Computed values

| Compound | Symmetry | Case | Functional | Remark | Result | experiment |
|---|---|---|---|---|---|---|
| AgTe$_5$ | #63 | - | r2SCAN | - | average volume per atom 30.0 Å^3/atom | - |
| Cd$_2$Si$_2$Sb$_3$P | #5 | (110) facet | r2SCAN | may be polar | specific surface energy 0.60 J m⁻² | - |
| stannite Cu$_2$BeSnSe$_4$ | - | (112) facet | r2SCAN | - | specific surface energy 0.42 J m⁻² | - |
| perovskite barium metastannate | - | - | HSE06 | - | theoretical lowest direct bandgap 3.08 eV | smallest direct gap 3.57 eV (cubic perovskite, single crystal, 300 K, STEM-EELS) |
| AlPS4 | P222 | - | r²SCAN+rVV10 | - | net spin moment 0.00 μB/atom | - |
| MgAl2GeN4 | I-42m | - | AFQMC on cohesion (with the RPA's size correction) | - | cohesive energy from auxiliary-field quantum Monte Carlo 5.168 eV/atom; proportion of the cohesion energy arising from correlation effects 39 % | - |
| Sc4SiN3 | C2/m | (511) surface | r2SCAN | - | work function Φ 2.65 eV | - |
| Ho3ScO6 | R-3 | - | HSE06 | 4f levels left out | theoretical lowest direct bandgap 6.09 eV | - |